Crystal	Space group	Case	experiment	Method	Result
MnCr2F8	I-42m	at 300 K	-	r2SCAN+U	lattice thermal conductivity (a) 6.0 W/(m K); lattice thermal conductivity (b) 6.0 W/(m K); lattice thermal conductivity (c) 2.8 W/(m K)
orthorhombic TeO3	Pnma	at T = 600 K	-	r2SCAN	lattice thermal conductivity (a) 19 W/(m K); lattice thermal conductivity (b) 18 W/(m K); lattice thermal conductivity (c) 18 W/(m K)
AgAlTeSe	Cc	at 300 K	-	r2SCAN+rVV10	lattice thermal conductivity (a) 1.1 W/(m K); lattice thermal conductivity (b) 0.92 W/(m K); lattice thermal conductivity (c) 1.0 W/(m K)
trigonal BaGeV2O8	P-3	at T = 600 K	-	r2SCAN	lattice thermal conductivity 1.5 W/(m K); isotopically pure lattice thermal conductivity 1.5 W/(m K); lattice thermal conductivity in 100 nm grains 1.4 W/(m K); lattice thermal diffusivity 0.59 mm²/s; isochoric heat capacity 2.62 MJ/(m³ K); heat capacity weighted anharmonic linewidth percent of frequency 6.9
monoclinic Ba2SiO2S2	P2_1/m	at T = 600 K	-	r2SCAN	lattice thermal conductivity 1.2 W/(m K); isotopically pure lattice thermal conductivity 1.2 W/(m K); lattice thermal conductivity in 100 nm grains 0.99 W/(m K); lattice thermal diffusivity 0.66 mm²/s; isochoric heat capacity 1.77 MJ/(m³ K); heat capacity weighted anharmonic linewidth percent of frequency 6.3
Zn2GaSbO6	R3	at 300 K	-	r2SCAN	lattice thermal conductivity (a) 6.8 W/(m K); lattice thermal conductivity (b) 6.8 W/(m K); lattice thermal conductivity (c) 7.4 W/(m K)
orthorhombic Ba2Se3	Cmc2_1	at T = 300 K	-	r2SCAN+rVV10	lattice thermal conductivity (a) 0.70 W/(m K); lattice thermal conductivity (b) 0.58 W/(m K); lattice thermal conductivity (c) 0.77 W/(m K)
SnNbMoO6	P42nm	at 300 K	-	r2SCAN+U	lattice thermal conductivity 20 W/(m K); isotopically pure lattice thermal conductivity 20 W/(m K); lattice thermal conductivity in 100 nm grains 11 W/(m K); lattice thermal diffusivity 7.6 mm²/s; isochoric heat capacity 2.59 MJ/(m³ K); heat capacity weighted anharmonic linewidth percent of frequency 1.2
thortveitite-type Sc2Si2O7	-	at T = 300 K	thermal conductivity 9.3 W/(m K) (polycrystal, 295 K, steady-state thermoreflectance)	r2SCAN	lattice thermal conductivity (a) 10 W/(m K); lattice thermal conductivity (b) 9.1 W/(m K); lattice thermal conductivity (c) 10 W/(m K)
monoclinic double perovskite Sr2YbNbO6	-	at T = 600 K	-	r2SCAN	lattice thermal conductivity (a) 1.8 W/(m K); lattice thermal conductivity (b) 1.7 W/(m K); lattice thermal conductivity (c) 1.8 W/(m K)
orthorhombic La3GaOS5	Pnma	at T = 600 K	-	r2SCAN	lattice thermal conductivity (a) 0.75 W/(m K); lattice thermal conductivity (b) 1.4 W/(m K); lattice thermal conductivity (c) 0.85 W/(m K)
K2Pd3S4	Fddd	at 300 K	-	r2SCAN	lattice thermal conductivity 1.4 W/(m K); isotopically pure lattice thermal conductivity 1.4 W/(m K); lattice thermal conductivity in 100 nm grains 1.2 W/(m K); lattice thermal diffusivity 0.83 mm²/s; isochoric heat capacity 1.63 MJ/(m³ K); heat capacity weighted anharmonic linewidth percent of frequency 3.4